{"formula": "W2Se3Te", "sg": "Pmn21", "case": "sheet, 2 layers", "xc": "r2SCAN", "remark": "doubtful", "electron affinity [eV]": 3.38}
{"formula": "YCu", "case": "thin (110)-oriented layer, thickness ~7 Å, Zr replacing the outermost Y atoms", "xc": "PBE", "density of states within about 0.2 eV of the Fermi level [states/eV per atom]": 1.263, "spin polarisation near the Fermi level [%]": 21.60, "largest spin moment on one atom [μB]": 0.303}
{"formula": "TiVO4", "sg": "Cmmm, no. 65", "case": "(100)-oriented surface, film thickness 12.9 Å", "xc": "PBEsol", "surface energy [J/m²]": 0.42}
{"formula": "TaNbVN3", "sg": "Amm2, no. 38", "case": "neutral vanadium-on-Nb antisite, supercell size: 30 atoms", "xc": "PBE", "density of states within about 0.4 eV of the Fermi level [states/eV per atom]": 0.165}
{"formula": "FeCoNi", "sg": "I4mm, no. 107", "case": "(100)-oriented surface, film thickness 4.9 Å", "xc": "PET-OMat-S (machine-learned potential)", "surface energy [J/m²]": 2.40}
{"formula": "ordered AlP0.25As0.75", "sg": "Cm, no. 8", "xc": "r2SCAN", "formation energy [eV per atom]": -0.65}
{"formula": "NiS", "sg": "P42/mmc, no. 131", "xc": "RPBE", "calculated gap between filled and empty levels [eV]": 0.000}
{"formula": "BaZnPF", "sg": "P4/nmm, no. 129", "case": "(100)-oriented surface, film thickness 8.3 Å", "xc": "RPBE", "ionization energy [eV]": 3.69}
{"formula": "Nb2C", "sg": "Pnma, no. 62", "case": "neutral C vacancy (V(C)), 24-atom host supercell, C-rich regime", "xc": "PET-OMat-S (machine-learned potential)", "formation energy [eV]": 2.53}
{"formula": "Au4Ag", "sg": "R-3m", "xc": "PET-OMat-S (machine-learned potential)", "volume [Å³ per atom]": 17.9}
{"formula": "BiSbSeTe2", "sg": "R3m", "case": "sheet, 1 layer", "xc": "PBE+D3(BJ)", "remark": "doubtful", "electron affinity [eV]": 4.12}
{"formula": "RuPt3", "sg": "Imm2, no. 44", "xc": "SevenNet-0 (machine-learned potential)", "energy of mixing from Ru and Pt in the P63/mmc structure [meV/atom]": 76.21}
{"formula": "WSeTe", "sg": "P-3m1", "case": "sheet, 1 layer", "xc": "HSE06@PBE", "remark": "doubtful", "ionization energy [eV]": 5.46}
{"formula": "Au", "case": "(311)-oriented surface, film thickness 3.7 Å", "xc": "r²SCAN+D4", "remark": "doubtful: it includes the strain energy of another functional's geometry", "surface energy [J/m²]": 1.30, "observed": "Au (fcc, Fm-3m): mean surface energy 1.4 J/m²"}
{"formula": "SnPb2S3", "sg": "Immm", "case": "(010) surface, 8.8 Å film", "xc": "PBEsol", "electron affinity [eV]": 3.62}
{"formula": "ScCuTe2", "sg": "P3m1, no. 156", "case": "(11-20)-oriented surface, film thickness 8.5 Å", "xc": "r2SCAN", "surface energy [J/m²]": 0.45}
{"formula": "MnZn3", "sg": "P63/mmc", "case": "(0001) surface, 6.5 Å film", "xc": "vdW-DF", "work function [eV]": 4.07}
{"formula": "Nb6AsP5", "sg": "Cm, no. 8", "xc": "PBE", "lattice constant a [Å]": 11.98, "lattice constant b [Å]": 3.375, "lattice constant c [Å]": 10.06}
{"formula": "ordered Si2.5Ge1.5C", "sg": "Cm, no. 8", "xc": "PBEsol", "density of states within about 0.2 eV of the Fermi level [states/eV per atom]": 0.118}
{"formula": "NiGe", "case": "thin (001)-oriented layer, film thickness ~12 Å", "xc": "PBE", "density of states within about 0.2 eV of the Fermi level [states/eV per atom]": 0.458}
{"formula": "ZnGeN2", "sg": "R3m, no. 160", "case": "at a (0001) biaxial strain of -0.8%, indices referred to the ordered structure's axes", "xc": "PBE0", "calculated widest gap near the Fermi level [eV]": 1.257, "calculated gap between filled and empty levels [eV]": 1.257, "observed": "unstrained ZnGeN2 (beta-NaFeO2-type orthorhombic, Pna21): band gap 3.4 eV (powder, UV-vis diffuse reflectance)"}
{"formula": "ordered MgSn0.5Si0.5N2", "sg": "I-4, no. 82", "case": "neutral Sn-on-Si antisite (Sn(Si)), 40-atom cell, chemical potentials of the pure elements", "xc": "PBE", "formation energy [eV]": 3.64}
{"formula": "HfZr2N3", "sg": "I4/mmm, no. 139", "case": "(001)-oriented surface, film thickness 20.6 Å", "xc": "MACE-MPA-0 (machine-learned potential)", "surface energy [J/m²]": 1.38}
{"formula": "Pt", "case": "neutral N interstitial (N(i)), 27-atom cell, chemical potentials of the pure elements", "xc": "PBEsol", "formation energy [eV]": 2.37}
{"formula": "TaVO4", "sg": "Cmmm, no. 65", "case": "Cl-for-O substitution (Cl(O)) (next to 1 Ta and 2 V), 12.5% Cl-doped", "xc": "PBEsol", "remark": "doubtful: the cells may differ in a second way, such as a distortion that only some of them made, so their differences needn't come from the stated change", "density of states within about 0.4 eV of the Fermi level [states/eV per atom]": 0.349, "spin polarisation near the Fermi level [%]": 26.19, "net spin moment of the cell [μB]": 0.917, "largest spin moment on one atom [μB]": 0.306}
{"formula": "WC-type NbN", "case": "neutral H interstitial (H(i)), -0.8% biaxial strain in the (0001) plane, 36-atom supercell", "xc": "PBE", "largest shift of a host atom [Å]": 0.059}
{"formula": "VNbC2", "sg": "R-3m, no. 166", "case": "neutral Nb vacancy (Vac(Nb)), supercell size: 28 atoms", "xc": "r2SCAN", "density of states within about 0.4 eV of the Fermi level [states/eV per atom]": 0.370}
{"formula": "Hf3S5Se", "sg": "Cm, no. 8", "xc": "PBE+D3(BJ)", "formation energy [eV per atom]": -1.64}
{"formula": "TaMoN2", "sg": "P-3m1, no. 164", "case": "neutral Ta vacancy (V(Ta)), supercell size: 36 atoms", "xc": "r2SCAN", "mean outward shift of the defect site's first shell of neighbours [Å]": 0.023, "largest shift of a host atom [Å]": 0.125}
{"formula": "Ru3Pt", "sg": "Imm2, no. 44", "case": "(100)-oriented surface, film thickness 5.4 Å", "xc": "PBEsol", "mean distance to the nearest neighbour [Å]": 2.528, "distance between the film's outermost nuclei [Å]": 4.141, "shortest distance between two atoms [Å]": 2.484}
{"formula": "zinc blende HgSe", "case": "(110)-oriented surface, film thickness 4.3 Å", "xc": "r2SCAN", "surface energy [J/m²]": 0.15}
{"formula": "ordered W0.25Mo0.75Se1.5Te0.5", "sg": "P3m1, no. 156", "case": "neutral Te vacancy (V(Te)) (site 2 of 2), 36-atom cell, chemical potentials of the pure elements", "xc": "PBE+D3(BJ)", "formation energy [eV]": 2.30}